AlGaO3 (R3c) (+1% isotropic strain within the (11-20) plane) was studied in PBEsol, where its a-axis lattice constant equals 4.919 Å, its unit-cell parameter c equals 13.33 Å, its mass per unit volume equals 5.204 g/cc, its average nearest-neighbor distance equals 1.889 Å, its distance from gallium to the closest atom in its first coordination shell equals 1.915 Å and its longest Ga–neighbour distance in the first coordination sphere equals 2.115 Å.
Within PBE, η-carbide Ti3NiAl2C is found to have an a-axis lattice constant of 11.46 Å.
Within PBE, LaYCo8B2 (P6/mmm) is found to have an a-axis lattice constant of 5.061 Å and a unit-cell parameter c of 6.849 Å.
Within PBEsol, ScNbO4 (P-4m2) is found to have an a-axis lattice constant of 3.474 Å, a unit-cell parameter c of 5.151 Å, a mass per unit volume of 5.391 g/cc, an average nearest-neighbor distance of 2.001 Å, a distance from oxygen to the closest atom in its first coordination shell of 1.962 Å and a longest O–neighbour distance in the first coordination sphere of 2.039 Å.
Within PBE, CoAuSi2 (Pmn2_1) (-2.4% [100] uniaxial strain) is found to have an a-axis lattice constant of 3.426 Å, a b of 5.542 Å, a unit-cell parameter c of 5.994 Å, a mass per unit volume of 9.106 g/cc, an average nearest-neighbor distance of 2.352 Å and a distance from silicon to the closest atom in its first coordination shell of 2.311 Å.
Ru11Pt (Pmm2) (+1.5% [100] uniaxial strain) was studied in r²SCAN, where its a-axis lattice constant equals 2.749 Å, its b equals 12.82 Å, its unit-cell parameter c equals 4.676 Å, its mass per unit volume equals 13.17 g/cc, its average nearest-neighbor distance equals 2.626 Å and its distance from platinum to the closest atom in its first coordination shell equals 2.683 Å.
CaPbTi2O6 (I4mm) was studied in PBE, where its a-axis lattice constant equals 5.374 Å, its unit-cell parameter c equals 9.279 Å, its mass per unit volume equals 5.441 g/cc, its average nearest-neighbor distance equals 1.975 Å and its min. NN distance for Pb equals 2.493 Å.
Within PBEsol, A-La2O3 (-1.5% isotropic strain within the (11-20) plane) is found to have an a-axis lattice constant of 3.876 Å, a unit-cell parameter c of 5.945 Å, a mass per unit volume of 6.890 g/cc, an average nearest-neighbor distance of 2.402 Å, a distance from lanthanum to the closest atom in its first coordination shell of 2.344 Å and a longest La–neighbour distance in the first coordination sphere of 2.705 Å. Experiment gives unstrained La2O3 (hexagonal, P-3m1) a = 3.937, c = 6.13 Å and a density of 6.51 g/cm³ (X-ray).
ordered W0.25Mo0.75STe (P3m1) was studied in rVV10, where its a-axis lattice constant equals 3.390 Å, its unit-cell parameter c equals 26.83 Å, its mass per unit volume equals 6.905 g/cc and its average nearest-neighbor distance equals 2.608 Å.
Within PBE+U, CoZr2O5 (Cmcm) is found to have an a-axis lattice constant of 4.002 Å, a b of 10.43 Å and a unit-cell parameter c of 10.59 Å.
NbNO (I4_1md) (at 16 gigapascals) was studied in PBE, where its a-axis lattice constant equals 3.894 Å, its unit-cell parameter c equals 9.723 Å, its mass per unit volume equals 5.537 g/cc, its average nearest-neighbor distance equals 1.920 Å, its distance from oxygen to the closest atom in its first coordination shell equals 1.951 Å and its longest O–neighbour distance in the first coordination sphere equals 1.951 Å.
Within PBE+U, Ba2Sr2Mn3O10 (I4/mmm) is found to have an a-axis lattice constant of 3.968 Å and a unit-cell parameter c of 28.37 Å.
Within PBEsol, ilmenite-type LiAsO3 (R-3) (+1.6% biaxial strain in the (0001) plane) is found to have an a-axis lattice constant of 4.924 Å, a unit-cell parameter c of 14.16 Å, a mass per unit volume of 4.351 g/cc, an average nearest-neighbor distance of 1.887 Å, a distance from arsenic to the closest atom in its first coordination shell of 1.854 Å and a longest As–neighbour distance in the first coordination sphere of 1.882 Å. Experimentally, unstrained LiAsO3 (C2/c) has a density of 3.66 g/cm³ (single crystal, pycnometry). Experimentally, unstrained LiAsO3 (trigonal, R-3) has a = 4.808, c = 14.21 Å.
Within PBE+D3(BJ), 1T-HfS2 (-1% isotropic strain within the (0001) plane) is found to have an a-axis lattice constant of 3.562 Å, a unit-cell parameter c of 5.776 Å, a mass per unit volume of 6.347 g/cc, an average nearest-neighbor distance of 2.528 Å, a distance from sulfur to the closest atom in its first coordination shell of 2.528 Å and a longest S–neighbour distance in the first coordination sphere of 2.528 Å. When unstrained HfS2 (P-3m1) is measured, the density is 6.03 g/cm³. When unstrained HfS2 (hexagonal, P-3m1) is measured, a = 3.63, c = 5.86 Å.
Within PBEsol, layered perovskite Li2SrTa2O7 (I4/mmm) is found to have an a-axis lattice constant of 3.948 Å, a unit-cell parameter c of 18.17 Å, a mass per unit volume of 6.750 g/cc and an average nearest-neighbor distance of 2.033 Å. In the lab, it shows a = 3.95, c = 18.2 Å (diffraction).
PdMnSbBi (P3m1) (+0.75% isotropic strain within the (0001) plane) was studied in PBEsol, where its a-axis lattice constant equals 4.211 Å, its unit-cell parameter c equals 5.495 Å, its mass per unit volume equals 9.683 g/cc, its average nearest-neighbor distance equals 2.727 Å, its distance from palladium to the closest atom in its first coordination shell equals 2.666 Å and its longest Pd–neighbour distance in the first coordination sphere equals 2.829 Å.
Na2LiF3 (P-3m1) (+2% isotropic strain within the (0001) plane) was studied in PBE, where its a-axis lattice constant equals 3.234 Å, its unit-cell parameter c equals 7.754 Å, its mass per unit volume equals 2.598 g/cc, its average nearest-neighbor distance equals 2.249 Å, its distance from fluorine to the closest atom in its first coordination shell equals 2.178 Å and its longest F–neighbour distance in the first coordination sphere equals 2.321 Å.
cadmoselite (CdSe) was studied in PBE, where its a-axis lattice constant equals 4.374 Å, its unit-cell parameter c equals 7.142 Å, its mass per unit volume equals 5.371 g/cc and its average nearest-neighbor distance equals 2.677 Å. Experiment gives CdSe (P63mc) a = 4.3 Å (hexagonal, point group 6mm, single crystal) and a density of 5.74 g/cm³ (300 K).
cubic SrTiO3 (Pm-3m) was studied in PBE, where its a-axis lattice constant equals 3.932 Å, its mass per unit volume equals 5.011 g/cc, its average nearest-neighbor distance equals 2.129 Å, its distance from oxygen to the closest atom in its first coordination shell equals 1.966 Å and its longest O–neighbour distance in the first coordination sphere equals 1.966 Å. As measured, it has a = 3.905 Å (perovskite, 298 K, cubic or pseudocubic cell) and a density of 5.13 g/cm³ (isometric, single crystal).
Within rev-vdW-DF2, SbAlO3 (P4mm) (at 0.5 gigapascals) is found to have an a-axis lattice constant of 3.589 Å, a unit-cell parameter c of 4.459 Å, a mass per unit volume of 5.689 g/cc, an average nearest-neighbor distance of 1.910 Å, a distance from oxygen to the closest atom in its first coordination shell of 1.767 Å and a longest O–neighbour distance in the first coordination sphere of 1.883 Å.
CdMnPI (Cm) (+2% biaxial strain in the (001) plane) was studied in PBEsol, where its a-axis lattice constant equals 6.756 Å, its b equals 4.022 Å, its mass per unit volume equals 5.534 g/cc, its average nearest-neighbor distance equals 2.489 Å and its longest P–neighbour distance in the first coordination sphere equals 2.560 Å.
Hf2Mo2CN (Cmmm) was studied in PBEsol, where its a-axis lattice constant equals 6.973 Å, its b equals 7.599 Å, its unit-cell parameter c equals 3.111 Å, its mass per unit volume equals 11.58 g/cc, its average nearest-neighbor distance equals 2.126 Å and its distance from molybdenum to the closest atom in its first coordination shell equals 2.084 Å.
Ba2CoIn2O6 (Cm) was studied in PBE+U, where its a-axis lattice constant equals 5.522 Å, its b equals 23.56 Å, its unit-cell parameter c equals 3.865 Å and its angle between the a and c axes of the conventional cell equals 133.8 degrees.
Within PBE, Ba2HgB2O6 (R-3m) (at 8 gigapascals) is found to have an a-axis lattice constant of 5.434 Å, a unit-cell parameter c of 17.14 Å, a mass per unit volume of 6.741 g/cc, an average nearest-neighbor distance of 1.717 Å, a distance from oxygen to the closest atom in its first coordination shell of 1.382 Å and a longest O–neighbour distance in the first coordination sphere of 1.382 Å.